Computed values

When Al4 S1 Se2 Te1 (space group Cm) is calculated with PET-OMat-S (machine-learned potential), the min. optical phonon freq. at Γ (imag. as negative) is -117.5 cm⁻¹.

When F4 Mn1 Pd1 (space group Cmmm) (with the lattice vectors of MnNiF4) is calculated with PBEsol, the net magnetization is 0.50 μB/atom.

When Lu4 O12 Ti3 (space group R-3) ((0001)-plane biaxial strain: -2%) is calculated with r²SCAN (remark: doubtful), the effective mass of electrons is 1.67 mₑ.

When L10 PdZn (uniaxial strain ∥ [100]: +1%) is calculated with MACE-MPA-0 (machine-learned potential), the V/N is 14.5 Å³ per atom. In experiments on unstrained PdZn (P4/mmm), the volume is 14.06 Å³/atom (diffraction).

When Al1 B1 N1 P1 (space group Cm) (+1% strain along the [001] axis, no transverse cell relaxation) is calculated with r²SCAN, the mean NN distance is 1.801 angstrom, the smallest first-neighbour distance of boron is 1.584 angstrom and the longest center-to-vertex distance in the B coordination polyhedron is 1.983 angstrom.

When L10 NiFe (space group P4/mmm) (+1% biaxial strain in the (001) plane, other dimensions held) is calculated with PBE, the min. optical phonon freq. at Γ (imag. as negative) is 195.9 cm⁻¹.

We ran WC on In1 N2 Sc1 (space group R3m) (remark: without LO-TO splitting) and found that its top zone-centre optical mode is 586 cm⁻¹.

When Co3 Ni1 Si8 (space group Cmmm) ((001)-plane biaxial strain: +1.6%) is calculated with PBEsol, the longest center-to-vertex distance in the Ni coordination polyhedron is 2.358 angstrom and the strain perpendicular to the (001) plane is -1.353 %.

When Cl2 Hg1 (space group Cmce) is calculated with PBEsol, the theoretical density is 5.163 g/cc, the mean NN distance is 2.374 angstrom, the a-axis lattice constant is 4.424 angstrom, the unit-cell edge length b is 6.487 angstrom, the lattice constant c is 12.17 angstrom and the average of the 7 shortest interatomic distances from the Hg site is 2.943 angstrom. Experiment gives Cl2 Hg1 (orthorhombic, Pnma) a density of 5.44 g/cm³ (298 K).

When zuktamrurite (FeP2) ((001)-plane biaxial strain: +3%) is calculated with LDA, the V/N is 12.7 Å³ per atom.

When Se (space group Pm-3m) ((001)-plane biaxial strain: +3.6%) is calculated with r2SCAN+D3(BJ), the V/N is 22.9 Å³ per atom. In experiments on unstrained Se (P21/c), the volume is 29.81 Å³/atom (299 K, diffraction).

When C1 N4 Zr5 (space group C2/m) is calculated with LAK, the electronic density of states near the Fermi level (within about 0.2 eV) is 0.288 states/eV per atom.